CoLiSiTi [#216] by r²SCAN+rVV10 -> density 5.12 g/cm³, energy above competing phases -12 meV/atom, cohesive energy 4.68 eV/atom
AsCu₃Te₄ [#121], point defect Cᵢ by r²SCAN+rVV10 -> volume that one added C atom takes up 0.6 Å³, change of the cell's net moment with one C atom added 0.00 μB
ZrNi2Rh [Cmcm], (001) surface by r2SCAN -> work function 4.48 eV
GeMg₆Sn₂ [#164] by r2SCAN -> calculated least direct gap 0.62 eV
TiFeP [Pnma] by r2SCAN -> volume 12.6 Å³ per atom
Ca₂CrNbO₆(101̄) slab [#14] by r2SCAN -> surface energy 1.52 J/m²
As₆Ca₅Ga₂ [#55] by r2SCAN -> volume 23.9 Å³ per atom; vs experiment: volume 23.90 Å³/atom (diffraction)
Ca₂Ge₃O₈ [#12] by PBEsol -> magnetic moment 0.00 μB per atom